Calculated properties

| Formula | Symmetry | Case | Method | Remark | Result | expt. |
|---|---|---|---|---|---|---|
| barium palladium telluride BaPdTe | F-43m | - | PBEsol | - | calculated energy band gap 0.59 eV | - |
| AlB3Sb4 | R3m | - | r2SCAN | - | electronic DOS in a window of about ±0.2 eV centered on the Fermi energy 0.084 states/eV per atom | - |
| rubidium lanthanum oxide RbLaO2 | R-3m | - | LAK | - | calculated energy band gap 3.81 eV | - |
| yttrium lanthanum silicide Y2LaSi6 | P6/mmm | - | OFR2 | - | mean atomic volume 19.6 A^3/atom | - |
| ordered Zr0.5Ti1.5Ta | P4/mmm | - | SevenNet-0 (machine-learned potential) | doubtful: it relaxed to a cell whose proportions differ from the given one's by over 8% | mean atomic volume 18.5 A^3/atom | - |
| Zr2RuZn | P4/mmm | - | LDA | doubtful | Fermi velocity averaged over the Fermi surface 3.307 10⁵ m/s | - |
| Sc-Zn-Sn compound Sc2Zn2Sn | Cmmm | - | r²SCAN+rVV10+SOC | - | formation energy -0.53 eV per atom | - |
| stibnite Sb2S3 | - | +1% uniaxial strain along [001] | HSE06+D3 | - | mean atomic volume 24.7 A^3/atom | unstrained Sb2S3 (Pnma): volume 24.22 Å³/atom (128 K, diffraction) |
| In2Ga3BP6 | Pmm2 | - | PBEsol | - | frequency of the lowest Γ-point optical mode (negative values denote imaginary frequencies) 48.44 1/cm; lattice thermal conductivity at 300 K, averaged over x, y and z 14.20 W m⁻¹ K⁻¹; average lattice thermal conductivity of the isotopically pure crystal at 300 K 14.50 W m⁻¹ K⁻¹ | - |
| MgCu2Zn3 | P6/mmm | - | HISS+SOC | - | mean atomic volume 15.3 A^3/atom | - |
| Mg-Ga-Bi compound MgGaBi | F-43m | - | LDA | - | ν (Hill average) 0.395 | - |
| tungsten sulfide WS2 | P63mc | on the lattice of SnS2 | r²SCAN+rVV10 | - | electronic DOS in a window of about ±0.2 eV centered on the Fermi energy 0.695 states/eV per atom | - |
| wurtzite-stannite Cu2MgSiS4 | - | - | PBEsol | - | mean atomic volume 18.3 A^3/atom | volume 18.83 Å³/atom (293 K, diffraction) |
| Ca2AuPd | Fm-3m | - | WC | doubtful | Fermi velocity averaged over the Fermi surface 6.879 10⁵ m/s | - |
| Ni-Cu-Sn compound NiCuSn4 | P4/mmm | - | AM05 | - | formation energy -0.01 eV per atom | - |
| titanium silver nitride Ti3AgN | P63/mmc | - | r2SCAN | - | phonon-induced electrical resistivity parallel to the basal plane at 300 K 106.5 μΩ cm; c-axis electron-phonon resistivity at 300 K 63.22 μΩ cm; EPC constant λ 0.521; electronic MFP λ_e (T = 300 K) 2.693 nm | - |
| 3R-GaSe | - | -2% uniaxial strain along [1-100] | SevenNet-l3i5+D3(BJ) (machine-learned potential) | without LO-TO splitting | highest optical phonon frequency at Γ 288 1/cm | unstrained GaSe (γ, R3m): highest zone-centre phonon 307.4 cm⁻¹ (single crystal, 298 K, A1 mode, Raman scattering) |
| ordered Mg0.5Hg0.5Se | P3m1 | - | PET-MAD-S 1.6 (machine-learned potential) | without LO-TO splitting | highest optical phonon frequency at Γ 303 1/cm | - |
| In2B3N5 | I-4m2 | at 2 GPa | PBEsol | - | frequency of the lowest Γ-point optical mode (negative values denote imaginary frequencies) 37.11 1/cm | - |
| MgTe | Fm-3m | - | HSE06 | - | calculated energy band gap 1.03 eV | MgTe (phase not stated): band gap 3.49 eV |
| Sc4BiSb3Te4 | I4mm | - | r2SCAN | - | density ρ 6.263 g/cc; mean nearest-neighbour distance 2.955 Å; a 5.798 Å; c 19.95 Å; average distance from the Te site to its 5 nearest neighbors 2.914 Å | - |
| cubic perovskite HgCsF3 | - | -3.6% biaxial strain in the (111) plane, other dimensions held | LDA | doubtful | direction-averaged hole mass m_h (harmonic mean) 0.699 m_0 | - |
| hafnium molybdenum vanadium carbide HfMo2VC4 | P4/mmm | - | PET-MAD-S 1.6 (machine-learned potential) | - | formation energy -0.33 eV per atom | - |
| Al3GaSb3As | Pm | - | r2SCAN | - | direction-averaged hole mass m_h (harmonic mean) 0.170 m_0; VRH shear modulus G 35.07 GPa; E_VRH 87.75 GPa; ν (Hill average) 0.251; empirically predicted hardness H_V 5.295 GPa | - |
| Sc2CdSeTe3 | P1 | - | LDA | - | incompressibility 26 GPa | - |
| potassium ruthenium oxide KRuO3 | P21/m | - | PBEsol | doubtful | incompressibility 65 GPa | - |
| PbCd4STe4 | R3m | - | PET-OMAD-S (machine-learned potential) | - | mean atomic volume 34.1 A^3/atom | - |
| Mn-Al compound Mn3Al | Fm-3m | - | PBEsol | not the ground state | mean atomic volume 11.1 A^3/atom | - |
| Sc-Ru-Al compound Sc2Ru2Al | Immm | - | MACE-MPA-0 (machine-learned potential) | - | frequency of the lowest Γ-point optical mode (negative values denote imaginary frequencies) 105.0 1/cm | - |
| ThAgLiRb2O4 | Cm | - | r2SCAN | - | electron band mass 0.73 m_0 | - |
| TlSbTeO6 | P312 | +1% biaxial strain in the (0001) plane | r2SCAN | - | frequency of the lowest Γ-point optical mode (negative values denote imaginary frequencies) 46.30 1/cm; direction-averaged optical dielectric constant 3.563; isotropically averaged refractive index n(λ → ∞) 1.888; birefringence (n_e − n_o) -0.091 | - |
| magnesium lanthanum palladium silicide MgLaPdSi2 | I-4m2 | - | LDA | - | formation energy -0.81 eV per atom | - |